With MACE-MPA-0 (machine-learned potential), we obtain for MoNbN (P3m1) an elastic stiffness constant C44 of 14.91 GPa, a Poisson's ratio (Hill) of 0.440, a polycrystalline longitudinal sound velocity of 5.809 km s⁻¹, a polycrystalline transverse sound velocity of 1.896 km s⁻¹ and an elastic Debye temperature θD of 275.5 K. With r2SCAN, we obtain for NaBeSb (No. 194) ((0001) in-plane biaxial strain of -1.6%) (remark: without LO-TO splitting) a highest optical phonon frequency at Γ of 569 1/cm. With PBEsol, we obtain for LuTe₂ (No. 129) a theoretical Eg of 0.0 eV. With PBEsol, we obtain for AgIn₅Te₈ (No. 5) an a of 8.783 Å, a cell length b of 12.37 Å, a unit-cell parameter c of 8.799 Å, a volumetric mass density of 5.913 g cm⁻³, an average distance from each atom to its closest neighbor of 2.780 Å and a conventional unit cell angle β of 90.21 deg. Calculations on α-zirconium ([0001], [1-100] shear strain component = +1.12%) with r2SCAN yield a mean density of states in a window of roughly ±0.2 eV centred on EF of 0.840 states/eV per atom and a mean carrier speed at the Fermi energy of 3.747 10⁵ m/s. With SevenNet-l3i5 (machine-learned potential), we obtain for Al₃As₂Sb (No. 44) ((001) in-plane biaxial strain of -2%) a V/N of 26 Å³/atom. Calculations on cubic gallium arsenide with RPBE+D4 yield a V/N of 22 Å³/atom. In experiments on it, the volume is 22.59 Å³/atom (diffraction). Calculations on hexagonal-diamond germanium with PBE yield a bulk elastic modulus of 58 GPa. In the lab, Ge (Fd-3m) shows a bulk modulus of 77.2 GPa (isothermal). With PET-OMAD-S (machine-learned potential), we obtain for ScInYN₃ (No. 164) an elastic stiffness constant C44 of 99.42 GPa, a Poisson's ratio (Hill) of 0.239, a polycrystalline longitudinal sound velocity of 7.087 km s⁻¹, a polycrystalline transverse sound velocity of 4.149 km s⁻¹ and an elastic Debye temperature θD of 587.9 K. Calculations on FeCo₂NiAl₈ (No. 123) (at 4 GPa) with PBE yield a theoretical Eg of 0.0 eV. With PBE+U, we obtain for Cu2MnFeO4 (C2/c) a heat of formation of -1.3 eV atom⁻¹. With r²SCAN+D3(BJ), we obtain for KRbSeBr₆ (No. 131) (remark: doubtful: it includes the strain energy of another functional's geometry) a heat of formation of -1.2 eV atom⁻¹. Calculations on hexagonal lanthanum oxide (No. 164) (+3% biaxial (0001) strain at constant perpendicular cell length) with PBEsol (remark: without LO-TO splitting) yield a highest optical phonon frequency at Γ of 421 1/cm. Measurements on unstrained La2O3 (P-3m1) find a highest zone-centre phonon of 408 cm⁻¹ (single crystal, Raman spectroscopy). With PBEsol, we obtain for cadmium thiogallate (No. 227) (keeping the CdAl₂S₄ lattice) an εs of 14. Experiment gives unstrained CdGa2S4 (I-4) a static permittivity of 9.6 (along c, 300 K). Calculations on CoPd₃Si₈ (No. 166) with PET-OMat-S (machine-learned potential) (remark: doubtful: it relaxed to a cell whose proportions differ from the given one's by over 8%; without LO-TO splitting) yield a highest optical phonon frequency at Γ of 369 1/cm. With PBEsol, we obtain for Co₂SSe (No. 21) (keeping the Fe₂SSe lattice) a mean density of states in a window of roughly ±0.4 eV centred on EF of 1.163 states/eV per atom and a maximum local spin moment of 1.486 μB. With PBE, we obtain for willemite-II Si3N4 (I-43d) a theoretical Eg of 4.0 eV. Experimentally, Si3N4 (amorphous) has a band gap of 5.0 eV (approximate value). With PBE, we obtain for Pt₂SSe₃ (No. 10) a theoretical Eg of 0.0 eV. Calculations on NbSi₃C₄ (No. 156) with PBEsol yield an a of 3.131 Å, a unit-cell parameter c of 10.61 Å, a volumetric mass density of 4.151 g cm⁻³ and an average distance from each atom to its closest neighbor of 1.919 Å. Calculations on PtNi₂TeO₆ (No. 146) (-2.4% [11-20] uniaxial strain, lateral dimensions fixed) with PBE yield a maximum local spin moment of 1.543 μB, a strain energy per atom of 5.196 meV/atom and a stress along the uniaxial loading direction (positive for tension) of -5.676 GPa. With PBE, we obtain for AuIn (No. 156) a mean density of states in a window of roughly ±0.2 eV centred on EF of 0.377 states/eV per atom and a mean carrier speed at the Fermi energy of 8.989 10⁵ m/s. With PET-OMAD-S (machine-learned potential), we obtain for Hf₃NbTi₂N₆ (No. 12) a V/N of 11 Å³/atom. With PBEsol, we obtain for IrRhAl₂ (No. 123) an elastic stiffness constant C13 of 177.8 GPa, an elastic stiffness constant C33 of 342.1 GPa, an elastic stiffness constant C44 of 129.6 GPa, a Poisson's ratio (Hill) of 0.305, a polycrystalline longitudinal sound velocity of 5.810 km s⁻¹ and a polycrystalline transverse sound velocity of 3.079 km s⁻¹. With SevenNet-0 (machine-learned potential), we obtain for NbRuCoAl (No. 99) (+2% [001] uniaxial strain, lateral dimensions fixed) (remark: doubtful: it relaxed to a cell whose proportions differ from the given one's by over 8%; without LO-TO splitting) a highest optical phonon frequency at Γ of 290 1/cm.